First-principles data

[revPBE] CrN [I4/mmm] (remark: doubtful): density of states within about 0.4 eV of the Fermi energy = 0.516 states/eV per atom
[GGA-PBEsol] Sr2HfMnO6 [P4/mmm, No. 123], at 20 gigapascals (remark: not the ground state): lattice parameter a = 3.865 Å, lattice constant c = 7.567 Å, density = 7.413 g cm⁻³, mean NN distance = 2.027 Å, shortest center-to-vertex distance in the Mn coordination polyhedron = 1.784 Å, largest Mn–ligand distance in the first coordination shell = 1.933 Å
[GW (G₀W₀@PBE)] ZB gallium arsenide: calculated electronic band gap = 1.35 eV [expt.: band gap 1.35 eV (ZnS type, 298 K)]
[PET-OMat-S (machine-learned potential)] TiTa3Mo4 [Cmm2, No. 35], +1% biaxial (010) strain at constant perpendicular cell length: strain-induced change in total energy = 4.651 meV atom⁻¹, average in-plane normal stress (+ tensile, − compressive) = 4.323 GPa
[PET-OMat-S (machine-learned potential)] TiCrCSi [R3m, No. 160]: ΔEf = -0.41 eV per atom
[PW91+U] SnSiO4 [Cmmm]: shear modulus (VRH average) = 123.3 GPa, Young's modulus (Voigt–Reuss–Hill average) = 312.7 GPa
[GGA-PBE] Na2OsCl3Br3 [Fmm2]: magnetic moment = 0.22 μB/atom
[GGA-PBE] Co3N4 [Fd-3m, No. 227]: cell volume per atom = 8.8 Å3/atom
[GGA-PBEsol] Zr3GeO8 [Pmm2]: cell volume per atom = 11.0 Å3/atom [expt.: Zr3GeO8 (I-42m): volume 10.91 Å³/atom (diffraction)]
[GGA-PBEsol] Ni2Ge (dinickel germanide) [P6_3/mmc, No. 194]: density of states within about 0.2 eV of the Fermi energy = 0.597 states/eV per atom
[GFN1-xTB (tight binding)] Ga5AlN6 [Cm, No. 8]: cell volume per atom = 12.9 Å3/atom
[RPBE] Sn5C3Ge2 [P3m1, No. 156] (remark: doubtful: it includes the strain energy of another functional's geometry): ΔEf = 0.64 eV per atom
[PBE+D3(BJ)] NbPtS4 [P2/m, No. 10]: ΔEf = -0.65 eV per atom
[GW (G₀W₀@PBE)] zincblende zinc sulfide [F-43m, No. 216]: calculated Eg^dir = 3.337 eV [expt.: band gap 3.68 eV (zincblende, 300 K)]
[PET-MAD-S 1.6 (machine-learned potential)] TiTaNb5N7 [I4mm, No. 107], at 2 gigapascals: cell volume per atom = 10.5 Å3/atom
[r2SCAN+D3(BJ)] Se3Cl2 [P2_1/c, No. 14], +2.4% uniaxial deformation along [100] (remark: doubtful): hole effective mass (harmonic mean over directions) = 1.324 m₀